With LDA, we obtain for SrSbO3 (C2/m) a hole mass (harmonic mean over directions) of 0.908 m_e.

Calculations on Pt4CuZn3 (I4/mmm) with GGA-PBEsol yield a lowest optical phonon at the zone centre (negative if imaginary) of 79.93 cm⁻¹.

Calculations on ordered ZnS0.25Te0.75 (P3m1) with GAM yield an electron effective mass of 0.11 m_e.

Calculations on rock-salt GaTe (Fm-3m) with PET-OMat-S (machine-learned potential) yield a volume of 26.0 Å³/atom. Measurements on GaTe (C2/m) find a volume of 29.94 Å³/atom (diffraction).

With mBEEF, we obtain for C23H25NO4 (P-1) (P = 2 GPa) a computed band gap of 2.12 eV.

With r²SCAN, we obtain for Sr2NiTeO6 (Immm) (spins up-up-down) a magnetic moment of 0.07 μB/atom.

With BEEF-vdW, we obtain for In2Au2Sb (P3m1) (P = 2 GPa) a density of states within about 0.2 eV of the Fermi level of 0.426 states/eV per atom.

Calculations on PdCaBN (P4/nmm) (+1% equibiaxial strain in (110)) with rMS-RPBEl yield a volume of 14.0 Å³/atom.